DFT results

Task: estimate the DFT-PBEsol result for Zn₂Cd₄Se₅Te (#156).
Answer: softest optical mode frequency at q = 0 (negative if unstable) 21.51 cm⁻¹

Q: What does EV93 give for Bi₂SO₆ (#68)?
A: The one-third of the trace of the high-frequency dielectric tensor is 4.848 and the mean long-wavelength refractive index is 2.202.

Q: What does hybrid DFT (HSE06) give for InNaCs₂Br₄ (#10)?
A: The calculated E_g is 3.6 eV.

Task: estimate the DFT-PBEsol result for Ag3TiRh4 (P4/mmm).
Answer: calculated E_g 0.0 eV

Task: estimate the DFT (r2SCAN) result for CdBa₂B₂O₆ (#12) (uniaxial [010] strain of +3%).
Answer: lattice parameter a 9.599 Å, b 5.536 Å, cell length c 6.481 Å, crystal density 5.540 g/cm³, average distance from each atom to its closest neighbor 1.714 Å and distance from barium to the closest atom in its first coordination shell 2.738 Å
In experiments on CdBa2B2O6 (C2/m), a = 9.63 Å (on the paper's own axes).

Task: estimate the DFT-PBEsol result for CuAg₂Sr (#160).
Answer: cell volume per atom 23 Å³/atom

Task: estimate the PET-OMat-S (machine-learned potential) result for AlAu₂Ag (#194).
Answer: elastic constant C44 31.92 GPa, Poisson's ratio (Voigt–Reuss–Hill average) 0.401, polycrystalline longitudinal elastic wave velocity v_l 3.338 km s⁻¹, transverse acoustic velocity v_T in polycrystalline form 1.355 km s⁻¹ and Θ_D (elastic) 173.1 K

Task: estimate the DFT (r2SCAN) result for Al₂In₅As₅P₂ (#160).
Answer: formation enthalpy -0.4 eV atom⁻¹